## Co₃Ge (Pm3̄m, no. 221)
r2SCAN + SOC results
spin magnetisation: 1.22 T

## GaVMn₂ (P4/mmm, no. 123)
r2SCAN + SOC results
spin magnetisation: 0.85 T
experiment: GaVMn2 (Fm-3m): saturation moment per atom 0.45 μB (polycrystal, 5 K, SQUID VSM magnetisation)